Calculated properties

Experimentally, GaAs (F-43m) has a band gap of 1.35 eV (cubic).
Q: What does G0W0@r2SCAN give for gallium arsenide (gap: G0W0, wavelength: 589, thickness: 500)?
A: The one-shot GW gap Eg to which the spectrum is adjusted is 1.47 eV.

In experiments on TiFe2Si (full Heusler L2_1, Fm-3m), the band gap is 0.4 eV (film, 300 K, optical absorption).
Q: What does G0W0@r2SCAN give for Heusler TiFe₂Si (gap: G0W0, wavelength: 589, thickness: 500)?
A: The one-shot GW gap Eg to which the spectrum is adjusted is 0.88 eV.